DFT-PBEsol predicts that zinc-blende aluminum phosphide (space group F-43m, No. 216) (uniaxial strain ε = -1% along [111]) has a lowest optical phonon frequency at Γ (imaginary shown as negative) of 437.0 cm^-1, a κ_l,avg (300 K) of 85.33 W m-1 K-1, a κ_lat ⊥ c at 300 K of 86.14 W m-1 K-1 and an orientation-averaged phonon thermal conductivity at 300 K for isotopically pure material of 85.33 W m-1 K-1. In the lab, unstrained AlP (zincblende, F-43m) shows a thermal conductivity of 90 W/(m K) (298 K).
MEAM (force field) gives rock-salt titanium carbide (space group Fm-3m, No. 225) (biaxial ε_∥ = +0.8%, (110) plane) a lowest optical phonon frequency at Γ (imaginary shown as negative) of 685.2 cm^-1.
DFT-PBEsol predicts that ordered AlP0.75As0.25 (space group R3m, No. 160) (remark: without LO-TO splitting) has a top zone-centre optical mode of 454 cm^-1.
DFT-PBEsol predicts that rock-salt zirconium carbide (under an applied pressure of 16 GPa) has a cell volume per atom of 12.0 Å³ per atom. Experimentally, ZrC (Fm-3m) at ambient pressure has a volume of 12.98 Å³/atom (298 K, diffraction).
PET-OMAD-S (machine-learned potential) gives AlBAs2 (space group R3m, No. 160) an isotropic shear modulus μ (Hill approximation) of 49.48 GPa, a Hill-averaged Young's modulus of 124.4 GPa, an elastic stiffness constant C11 of 143.2 GPa, an elastic stiffness constant C12 of 44.67 GPa, an elastic stiffness constant C13 of 49.61 GPa and an elastic stiffness constant C33 of 206.9 GPa.
HSEsol gives wurtzite mercury sulfide a calculated lowest direct band-gap energy E_dir of 0.404 eV. In experiments on HgS (cinnabar (alpha), P3121), the band gap is 2.1 eV (direct).
DFT-PBEsol gives CoCuAl3 (space group P3m1) a bulk resistivity at room temperature of 6.6 μΩ-cm.
DFT-PBEsol predicts that hcp Y (space group P63/mmc) has a Debye characteristic temperature from elastic data of 249.5 K. Experiment gives it a Debye temperature of 214 K (approximate value).
DFT-PBEsol predicts that MgBe2N2 (space group P-3m1, No. 164) (uniaxial strain ε = +1% along [0001]) has an E_strained − E_unstrained of 0.804 meV/atom and a uniaxial stress (+ tensile, − compressive) of 3.862 GPa.
DFT-PBEsol predicts that B2NP (space group P3m1) (+0.8% uniaxial strain along [1-100]) (remark: doubtful: the gap is so narrow that the bands may be crossed or inverted) has a calculated band-gap energy of 0.12 eV.
DFT-r2SCAN predicts that NbSiAs (space group P4/nmm, No. 129) has a cell volume per atom of 16.2 Å³ per atom. When it is measured, the volume is 16.04 Å³/atom (diffraction).
DFT-PBEsol predicts that B1 strontium selenide (uniaxial strain ε = -1.6% along [110]) has a calculated band-gap energy of 1.96 eV. In the lab, unstrained SrSe (NaCl type, Fm-3m) shows a band gap of 3.81 eV (single crystal, 2 K, indirect, X conduction band to Gamma valence band).
DFT-r2SCAN predicts that SnSi3 (space group Fmm2) (+1% biaxial strain in the (001) plane) has a longest Si–X distance (X = first-shell neighbor) of 2.633 angstrom and a lattice strain Δd/d_0 of the (001) planes of -0.746 %.
DFT-PBEsol gives rhombohedral perovskite lanthanum aluminate (biaxial ε_∥ = +0.5%, (0001) plane) a lattice strain Δd/d_0 of the (0001) planes of -0.235 %.
RPBE predicts that Ag3Ir (space group P-6m2, No. 187) has a density of states within about 0.2 eV of the Fermi energy of 0.729 states/eV per atom and an average Fermi velocity of 4.638 10⁵ m/s.
DFT-PBEsol gives LiIrGa2 (space group Fm-3m, No. 225) a cell volume per atom of 13.6 Å³ per atom. As measured, LiIrGa2 (Fm-3m) has a volume of 13.53 Å³/atom (diffraction).
DFT-PBE predicts that B2 GaRu has a cell volume per atom of 13.9 Å³ per atom. As measured, it has a volume of 13.64 Å³/atom (diffraction).
DFT-PBEsol gives layered alpha-lithium aluminate a calculated density of 3.399 g/cm³, a mean nearest-neighbour distance of 1.962 angstrom, a lattice constant a of 2.804 angstrom, a c of 14.19 angstrom and an average of the 6 shortest interatomic distances from the Al site of 1.916 angstrom. Experiment gives it a density of 3.401 g/cm³ (α) and a = 2.799, c = 14.18 Å (α).
DFT-PBE predicts that γ-TiCu (under an applied pressure of 1.5 GPa) has a cell volume per atom of 14.3 Å³ per atom. As measured, TiCu (P4/nmm) at ambient pressure has a volume of 14.22 Å³/atom (diffraction).
DFT-r2SCAN gives cobalt aluminide (space group Pm-3m, No. 221) (in the unit cell of IrAl) a density of states within about 0.2 eV of the Fermi energy of 0.579 states/eV per atom, an average Fermi velocity of 4.487 10⁵ m/s, a spin polarization ratio near the Fermi energy of 22.47 %, a maximum site-projected spin moment of 0.638 μ_B, a direction-averaged Drude plasma frequency of 5.246 eV and an orientationally averaged ρλ figure of merit of 9.450 10⁻¹⁶ Ω m².
DFT-PBE predicts that CaC2 (space group I4/mmm) has a cell volume per atom of 16.1 Å³ per atom. Experiment gives CaC2 (P-1) a volume of 16.32 Å³/atom (diffraction).
PET-OMAD-S (machine-learned potential) gives KAuTe (space group P63/mmc, No. 194) an isotropic shear modulus μ (Hill approximation) of 15.43 GPa, a Hill-averaged Young's modulus of 39.54 GPa, an elastic stiffness constant C11 of 92.14 GPa, an elastic stiffness constant C12 of 48.20 GPa, an elastic stiffness constant C13 of 12.44 GPa and an elastic stiffness constant C33 of 22.48 GPa.
DFT-PBEsol gives fcc lithium a bulk modulus B of 14 GPa. Experiment gives Li (Im-3m) a bulk modulus of 11.1 GPa (293 K).
DFT-PBEsol predicts that B2AsN (space group P-4m2, No. 115) has an aggregate shear-wave velocity V_S of 6.012 km/s and a Debye characteristic temperature from elastic data of 931.5 K.